Calculated properties

Crystal	Space group	System	Theory	Result	measured
Co4AlSi4	P4/mmm	-	PBE	maximum local spin moment 0.130 μB	-
In3TeSeS	Cm	+1% biaxial strain in the (100) plane	PBE+D3(BJ)	volume 31 Å³ per atom	-
Hf1 N4 Nb2 Ti1	P2/m, monoclinic	uniaxially strained by +1% along [001]	PET-OMat-S (machine-learned potential)	volume 11 Å³ per atom	-
BAlN2	C2	-	PBEsol	average distance from the B site to its 3 nearest neighbors 1.488 angstrom	-
PbHgTe2	P4/mmm	-	PBEsol	volume 30 Å³ per atom	-
L12 MnZn3	Pm-3m	spins alternating (001) planes	PBEsol	average DOS within approximately ±0.4 eV of the Fermi level 0.429 states/eV per atom; maximum local spin moment 2.932 μB	MnZn3 (α): ordered moment 2.5 μB (for Mn, neutron diffraction)
Mn5 Si3	P63/mcm, hexagonal	uniaxially strained by +1% along [11-20]	MACE-MPA-0 (machine-learned potential)	volume 12 Å³ per atom	unstrained Mn5 Si3 (P63/mcm): volume 12.38 Å³/atom (diffraction)
Ba1 Mn2 O6 Sr1	P-6m2, hexagonal	ferromagnetic	PBE	net magnetic moment μ 0.6 μB/atom	-
C1 Cs1 N1 S1	Pnma, orthorhombic	under biaxial strain of +1% in the (001) plane	PBEsol	CBM effective mass 0.88 m0	-
Nb1 O4 Ti1	P21/c, monoclinic	-	MACE-MPA-0 (machine-learned potential)	lowest Γ-point phonon frequency excluding acoustic modes (imaginary reported as negative) -63.54 1/cm	-
Ag1 Cu2 Ni1	P21/m, monoclinic	under biaxial strain of -3% in the (010) plane	EAM (force field)	energy relative to the unstrained structure 12.22 meV per atom; average in-plane normal stress (+ tensile, − compressive) -4.762 GPa	-
Ag5 In3 Sb4	Pmm2, orthorhombic	-	PBEsol	volume 23 Å³ per atom	-